DFT results

Task: estimate the DFT (PBEsol) result for ScTiPt2 in Amm2.
Answer: atomic volume 16.7 Å³ per atom

Task: estimate the revPBE result for zinc-blende GaAs in F-43m (+3% biaxial strain in the (001) plane) (remark: without LO-TO splitting).
Answer: top zone-centre optical mode 241 1/cm
In the lab, unstrained GaAs (F-43m) shows a highest zone-centre phonon of 269 cm⁻¹ (far-infrared ellipsometry).

Task: estimate the DFT-LDA result for TiSiO4 in F-43m.
Answer: conduction-band effective mass 3.25 m₀

Q: What does vdW-DF-cx give for HfV in Cmmm (at the lattice parameters of TaV)?
A: The electronic DOS in a window of about ±0.2 eV centered on the Fermi energy is 1.842 states/eV per atom, the average v_F is 3.426 10⁵ m/s and the maximum spin magnetic moment on a single atom is 0.000 μ_B.